[DFT-r2SCAN] ZrIrP (Pnma): average volume per atom = 15.4 Å3/atom
[DFT-r2SCAN] hafnium platinum silicide (HfPtSi) (#216): average volume per atom = 18.6 Å3/atom; vs measured: HfPtSi (Pnma): volume 15.91 Å³/atom (diffraction)
[r2SCAN+rVV10] tantalum nickel telluride (TaNi2Te2) (#62): average volume per atom = 19.8 Å3/atom; vs measured: volume 19.68 Å³/atom (diffraction)
[DFT-r2SCAN] Ca-Au-In compound CaAu6In5 (#12): average volume per atom = 22.4 Å3/atom
[r2SCAN+rVV10] gallium telluride (Ga2Te5) (#36): average volume per atom = 32.4 Å3/atom
[DFT-r2SCAN] CaZn17Al (R3m): average volume per atom = 15.6 Å3/atom
[DFT-r2SCAN] barium yttrium fluoride (Ba2YF7) (#14): average volume per atom = 16.6 Å3/atom
[r2SCAN+U] TlPuO2(CO3) (#194): average volume per atom = 15.0 Å3/atom